DFT results

Cr2O3F [Pmn21] by r2SCAN+U => volume 10 Å³/atom
YZnAsO [P4/nmm] by r2SCAN+rVV10 => magnetic moment 0.0 μB/atom
Li3 Sn4 Zn2 [P63/mmc, hexagonal] by DFT (r2SCAN) => density 5.34 g/cm³, cohesive energy 2.58 eV/atom, states at Fermi level 0.20 per eV per atom
Br1 F1 Yb1 [P4/nmm, tetragonal] by DFT (PBE) => magnetic moment 0.0 μB/atom
Cu1 Lu1 S2 [R-3m, rhombohedral] by HSEsol => computed least direct gap 2.87 eV, density 7.00 g/cm³
Ca1 Cs2 O2 [Ibam, orthorhombic] by DD-r2SCANH with spin-orbit coupling => computed band gap 4.9 eV
gallium(III) chloride [C2/m, monoclinic] by rev-vdW-DF2 => formation energy -1.2 eV/atom [measured: formation enthalpy -525 kJ/mol (298 K, thermochemical tables)]
Cl8 Co3 Cs2 [Cmmm, orthorhombic] by r2SCAN+U+rVV10 => density 3.95 g/cm³, energy above competing phases 60 meV/atom